First-principles data

silver subfluoride (Ag2F) | AM05 | DOS near E_F (about ±0.4 eV): 0.127 states/eV per atom
Y2CdSe4 (I41/amd), As substituting for Se, 1 in 16 | mBJ | total magnetic moment per cell: 1 μ_B | maximum site-projected spin moment: 0.366 μ_B
Ga3P2Sb (P3m1) | MS2 | DOS near E_F (about ±0.4 eV): 0.034 states/eV per atom
ReSr2LiO6 (I4/m) | MACE-MPA-0 (machine-learned potential) | formation energy: -2.5 eV per atom
Ni3Al4 (C2/m), (001) surface, 4.5 Å film | vdW-DF2 | workfunction: 4.2 eV
Li8Se3S (Pm-3m) | PBE | bulk elastic modulus: 35 GPa
NiPtSi2 (100) (Pmn2_1), 3.5 Å thin film | PBE | workfunction: 4.6 eV
CdMgO2 (110) (P4/mmm), 9.2 Å thin film | PBE | mean nearest-neighbor separation: 2.193 Å | distance between the top and bottom atomic planes of the slab: 7.076 Å | shortest interatomic distance: 2.101 Å
Pt2STe (R3m), freestanding sheet, number of layers: 3 | PBE+D3(BJ) | DOS near E_F (about ±0.2 eV): 0.528 states/eV per atom
molybdenum phosphide (P6_3/mmc) | PBEsol | atomic volume: 14 Å^3/atom; vs measured: MoP (P-6m2): volume = 14.35 Å³/atom (diffraction)
Zn2SSe (11-20) (R3m), 3.9 Å thin film | HSEsol | calculated bandgap: 3.7 eV
Zn2CdMgO4 (010) (Amm2), 11.8 Å thin film | WC | workfunction: 5.5 eV
SiGe (100) (C2/m), 11.9 Å thick hydrogen-passivated film | PBE | z_max − z_min of the non-H nuclei in the slab: 9.951 Å | shortest distance between non-H atoms: 2.368 Å
InAlSb2 (R3m), (11-20) surface, 6.8 Å film | PBE0@PBE | VBM depth below vacuum: 5.4 eV
AgLuSe2 (P2_12_12_1) | PBEsol | atomic volume: 23 Å^3/atom
NbP (I41md), (110) surface, 4.7 Å film | PBEsol | workfunction: 4.8 eV
MoSeTe (P6_3mc), freestanding sheet, number of layers: 2 | vdW-DF-C09 (remark: doubtful) | E_vac − E_CBM: 3.5 eV
TiZrSrBaO6 (Pmmm) | PBE | bulk elastic modulus: 158 GPa
BiCuTeSe (Pmc2_1) | PBE+D3 (remark: doubtful) | DOS near E_F (about ±0.2 eV): 0.118 states/eV per atom
ZrHf3O8 (P-42m), V_O⁰ center (10-fold site), 24-atom supercell | PBEsol | calculated largest gap near E_F: 2.813 eV | calculated energy separation between the highest filled and lowest empty states: 1.182 eV
BaSrCa2Sn2 (Pmn21), Y substituting for Ca (site 2 of 2), 1 in 8 | PBEsol (remark: doubtful) | total magnetic moment per cell: 0.195 μ_B | maximum site-projected spin moment: 0.013 μ_B
SnGeSi (P3m1), V_Ge⁰ center (next to 3 Ge and 1 Si), 36-atom supercell | PBE (remark: doubtful) | total magnetic moment per cell: 0.437 μ_B | maximum site-projected spin moment: 0.044 μ_B
MoSi2C3 (010) (Imm2), 4.8 Å thin film | PBE | workfunction: 5.3 eV
AlMoB MAB phase (Cmcm), C_B center, sublattice concentration 1/10 | PBEsol | energy of substitution: 2.5 eV